Simulation summary

| compound | space group | case | experiment | method | remark | result |
|---|---|---|---|---|---|---|
| GaAl₂N₂P | P3m1 | Pb incorporated on the Al sublattice (site 3 of 4), site fraction 1/16 | - | MS0 | - | density of states within about 0.4 eV of the Fermi level 0.078 states/eV per atom |
| Sr₂Pd₄As₃ | I4̄m2 | - | - | HSE06 hybrid DFT | - | density of states within about 0.4 eV of the Fermi level 0.299 states/eV per atom |
| In₂GaAs₂Sb | P3̄m1 | Al incorporated on the Ga sublattice, site fraction 1/4 | - | r2SCAN+rVV10 | - | density of states within about 0.4 eV of the Fermi level 0.427 states/eV per atom |
| CuCr2O4 | Fd-3m | - | CuCr2O4 (Fddd): ordered moment = 2.61 μB (for Cr, 2 K, neutron powder diffraction) | WC | - | density of states within about 0.4 eV of the Fermi level 0.540 states/eV per atom; spin polarisation near the Fermi level 98.53 %; largest spin moment on one atom 2.587 μB |
| Mg₂Fe₃P | R3̄m | - | - | HSE06 hybrid DFT | not the ground state | density of states within about 0.4 eV of the Fermi level 0.429 states/eV per atom; spin polarisation near the Fermi level -35.19 %; largest spin moment on one atom 2.929 μB |
| MoRuCoAl9 | P1 | neutral Al vacancy (site 4 of 5), 36-atom cell | - | r2SCAN meta-GGA | - | density of states within about 0.4 eV of the Fermi level 0.310 states/eV per atom; spin polarisation near the Fermi level -19.54 %; net spin moment of the cell 5.18 μB; largest spin moment on one atom 1.651 μB |
| USn3 | P4/mmm | - | - | r2SCAN meta-GGA | - | density of states within about 0.4 eV of the Fermi level 0.701 states/eV per atom; largest spin moment on one atom 2.394 μB |
| CoZnO2 | Pc | - | - | DFT (PBEsol) | - | density of states within about 0.4 eV of the Fermi level 0.455 states/eV per atom; largest spin moment on one atom 2.137 μB |
| Eu₂GeSe₄ | P2₁ | - | ordered moment = 6.92 μB (for Eu, 2.2 K, saturation magnetisation at 5.5 T) | DFT (PBEsol) | - | density of states within about 0.4 eV of the Fermi level 2.271 states/eV per atom; spin polarisation near the Fermi level 91.90 %; largest spin moment on one atom 6.753 μB |
| Ta₁₉VMo₁₂ | I4mm | - | - | TPSS | - | density of states within about 0.4 eV of the Fermi level 0.902 states/eV per atom |
| Ca4PdAg | P4/mcc | - | - | r2SCAN meta-GGA | - | density of states within about 0.4 eV of the Fermi level 0.692 states/eV per atom |
| InCrFBr₂ | P4/mmm | neutral In vacancy, 30 atoms per supercell | - | r2SCAN+rVV10 | - | density of states within about 0.4 eV of the Fermi level 0.115 states/eV per atom; spin polarisation near the Fermi level 98.90 %; net spin moment of the cell 23 μB; largest spin moment on one atom 3.203 μB |